First-principles data

With r²SCAN, we obtain for orthorhombic intermetallic VCo in Cmmm (NM calculation) a density of 7.97 g/cm³, a cohesive energy of 4.71 eV/atom and a states at Fermi level of 1.226 per eV per atom. With r²SCAN, we obtain for Hf2ReGa in P4/mmm an energy of the cheapest swap of two unlike atoms of 0.55 eV. Calculations on Mg6Ni16Si7 in Fm-3m with r2SCAN+rVV10 yield a bulk modulus of 170 GPa. With r2SCANh, we obtain for Zn8(TeO)(O2)7 in R3 a calculated band gap of 2.9 eV. Calculations on NaPt2Zn4 in P42/mnm with r²SCAN yield a net magnetic moment of 0.0 μB per atom. Calculations on Ta2W2O11 in R-3m with r2SCAN+rVV10 yield a shear modulus of 26 GPa and a Young's modulus of 69 GPa. Calculations on an interstitial hydrogen atom (H_i) in rhombohedral indium gallium oxide (InGaO2) in R-3m with r²SCAN (remark: may include the filling of a band) yield a binding energy of one added H atom of -1.00 eV. Calculations on the (100) surface of Ce2Te3 in Pnma with r²SCAN (remark: on (100), next to Ce and Te) yield a barrier to splitting adsorbed H2 in r2SCAN of 1.03 eV, a barrier to splitting gaseous H2 in r2SCAN of 0.919 eV, an energy of H2's fragments side by side in r2SCAN of 0.68 eV and a transition-state energy for splitting H2 in r2SCAN of 0.92 eV. Calculations on triclinic indium vanadium oxide (InVO4) in P-1 (NM calculation) with r2SCAN+rVV10 yield a density of 5.81 g/cm³ and a cohesive energy of 5.45 eV/atom. Experiment gives InVO4 (phase not stated) a density of 4.61 g/cm³ (crystalline phase). Calculations on Cd4ZnTe5 in R3m with r2SCAN+rVV10, without spin-orbit coupling, over all directions yield a mean electron effective mass of 0.11 electron masses. Calculations on hexagonal Sc2GeN(10-10) surface in P63/mmc with r²SCAN yield a work function of 3.2 eV. With HSE, we obtain for tetragonal rubidium magnesium chloride (Rb3Mg2Cl7) in I4/mmm a calculated band gap of 6.2 eV. With HSE, we obtain for Cd2Si2AsP3 in C2 a complexity factor of the holes in HSE06 of 1.1, a hole mass in HSE06, in the lightest direction of 0.22 mₑ, a hole mass in HSE06, in the heaviest direction of 0.77 mₑ, a least vertical distance from the holes' band to the next, near its edge, in HSE06 of 0.21 eV, an assured complexity factor of the holes in HSE06 of 1.0 and an assured density-of-states mass of the holes in HSE06 of 0.40 mₑ. Calculations on triclinic nickel tin fluoride (NiSnF4) in P-1 with r2SCAN+U yield an elongation of the equilibrium shape of 1.33, a flatness of the equilibrium shape of 2, a share of the equilibrium shape on its main form of face of 50 %, a mean surface energy of the equilibrium shape of 0.29 J/m², a formation energy of a 5 nm particle of -2.306 eV per atom and a sphericity of the equilibrium shape of 0.79. With LDA, we obtain for orthorhombic tantalum sulfide (Ta2S) in Pbcm a volume of 17 Å³ per atom. Experimentally, it has a volume of 17.35 Å³/atom (diffraction). Calculations on antifluorite Mg2C (NM calculation) with r²SCAN yield a formation energy of 0.2 eV per atom.